First-principles data

Within GGA-PBE, Sn₄Ni₂CoAu (P2/m, #10) is found to have an average volume per atom of 19 Å3/atom. Within HSE, a Bi-for-Te substitution in wurtzite cadmium telluride (P6₃mc, #186) (doped with 5.56% bismuth and biaxially strained by -3% in the (0001) plane) is found to have a calculated largest Eg near the Fermi energy of 0.593 eV, a calculated energy gap between occupied and unoccupied states of 0.190 eV, a net spin magnetic moment per cell of 1 μB and a highest spin moment of any atom of 0.339 μB. Experiment gives CdTe (P63mc) a band gap of 1.47 eV (film, UV-Vis absorption).